Calculated properties

The (100) surface of Au2Ag2SnBi in I4mm (6.2 Å film) was studied in PBEsol (remark: doubtful), where its WF equals 4.29 eV.
Within LDA, the (110) NiAgAl₂ surface in P4/mmm, tetragonal (film 10.2 angstroms in thickness) is found to have a WF of 4.84 eV.
Within r²SCAN, the (010) surface of LaIrIn2 in Cmcm (10.2 Å film) is found to have a WF of 3.16 eV.
The (100) surface of NaLi2CrO4 in I-42m (12.5 Å film) was studied in WC, where its WF equals 4.04 eV.
Within PBEsol, the (10-10) CoPt surface in P-3m1, trigonal (film 9.2 angstroms in thickness) (remark: doubtful: the cells may differ in a second way, such as a distortion that only some of them made, so their differences needn't come from the stated change) is found to have a WF of 5.36 eV.
Within BEEF-vdW, the (100) BaZn₂Sb₂ surface in P4/nmm, tetragonal (film 5.0 angstroms in thickness) is found to have a WF of 4.07 eV.
Within PBEsol, the (010) Ta₃Mo₂Rh surface in Cmmm, orthorhombic (film 20.1 angstroms in thickness) is found to have a WF of 4.86 eV.
The (101) surface of Fe2CoB2 in P4/mbm (3.8 Å film) was studied in HSE06 (remark: doubtful), where its WF equals 4.47 eV.
Within PBEsol, the (0001) D024 TiPt₃ surface in P6₃/mmc, hexagonal (film 4.5 angstroms in thickness) is found to have a WF of 5.45 eV. In experiments on TiPt3 (Pm-3m), the work function is 5.02 eV (single crystal, (111) face, ultraviolet photoelectron spectroscopy).
the (11-20) ZrTiNi₂Ge₂ surface in R3m, rhombohedral (film 6.0 angstroms in thickness) was studied in PBEsol, where its WF equals 4.14 eV.
Within HSE06, the (110) Nb₃Cr surface in Fm-3m, cubic (film 6.7 angstroms in thickness) is found to have a WF of 4.65 eV.
the (100) ZrCoSi₃ surface in Cmmm, orthorhombic (film 3.8 angstroms in thickness) was studied in PBEsol, where its WF equals 4.65 eV.